{"compound": "Mg5Hg3Sb", "space_group": "P63/mcm, #193", "method": "r2SCAN, for the best-conducting or the mean polarisation", "lowest plasmon excitation energy (polarization-averaged or polarized along the best-conducting direction) [eV]": 11.59}
{"compound": "Pb2BrCl3", "space_group": "Pn-3m, #224", "method": "DD-r2SCANH with spin-orbit coupling", "smallest vertical gap relative to the band gap Eg, both from DD-r2SCANH [eV]": 0.38}
{"compound": "Cs2TiO3", "space_group": "Cmce, #64", "method": "DFT (r2SCAN)", "cell volume per atom [A^3/atom]": 22.7}
{"compound": "K4Ba5W7O28", "space_group": "P-4, #81", "method": "DFT (r2SCAN)", "density ρ [g/cc]": 5.49, "E_compound − E_competing phases [meV per atom]": 30, "cohesive energy Ec [eV per atom]": 6.07}
{"compound": "WC-type ZrS", "space_group": "P-6m2", "method": "DFT (r2SCAN)", "magnetization M [μB per atom]": 0.00}
{"compound": "defect stannite HgIn2Te4", "expt.": "HgIn2Te4 (I-4): volume = 33.81 Å³/atom (diffraction)", "method": "r2SCAN+rVV10", "cell volume per atom [A^3/atom]": 35.0}
{"compound": "Rb2P2S6", "space_group": "Immm, #71", "method": "hybrid DFT (HSE06)", "computed minimum direct energy gap [eV]": 2.76}
{"compound": "AcSbTe3Se", "space_group": "P4mm, #99", "method": "r2SCAN+rVV10", "enthalpy of formation [eV per atom]": -0.97}
{"compound": "ZrNbAs", "space_group": "I4/mmm, #139", "method": "DFT (r2SCAN)", "cell volume per atom [A^3/atom]": 18.4}
{"compound": "CaNiAu2", "space_group": "Cmcm, #63", "method": "DFT (r2SCAN)", "magnetization M [μB per atom]": 0.00}
{"compound": "Zr3Te2", "space_group": "I4/mmm, #139", "method": "r2SCAN+D4", "enthalpy of formation [eV per atom]": -0.85}
{"compound": "half-Heusler YPdSb", "space_group": "F-43m", "method": "DFT (r2SCAN)", "cell volume per atom [A^3/atom]": 23.7}
{"compound": "MgBeF4", "space_group": "Cmcm", "method": "DFT (r2SCAN)", "magnetization M [μB per atom]": 0.00}
{"compound": "RbNa2Au3Bi2", "space_group": "R-3m, #166", "method": "HSE06 with spin-orbit coupling", "bandgap calculated using HSE06 with SOC [eV]": 0.00, "E_inv (HSE06, negative for inverted bands) [eV]": -0.32, "HSE06 topological band gap [eV]": 0.00}
{"compound": "Ti2CN", "space_group": "R-3m, #166", "method": "DFT (r2SCAN)", "lowest principal value of ρe-ph at room temperature from the r2SCAN functional [μΩ-cm]": 12.73, "maximum-to-minimum directional resistivity ratio from the r²SCAN functional": 1.06, "ρph(77 K) from Ziman's formula with r2SCAN [μΩ-cm]": 0.59, "phonon-limited (1/ρ)(dρ/dT) at room temperature [% per K]": 0.50, "Drude relaxation time at room temperature (r2SCAN) [fs]": 9.4, "unscreened plasma frequency ωp from the r²SCAN functional [eV]": 6.33}
{"compound": "HfN", "space_group": "P63/mmc, #194", "expt.": "HfN (Fm-3m): density = 13.8 g/cm³; HfN (NaCl type, Fm-3m): cohesive energy = 7.99 eV per atom", "method": "DFT (r2SCAN)", "density ρ [g/cc]": 13.55, "cohesive energy Ec [eV per atom]": 7.34, "DOS at the Fermi level [per eV per atom]": 0.167}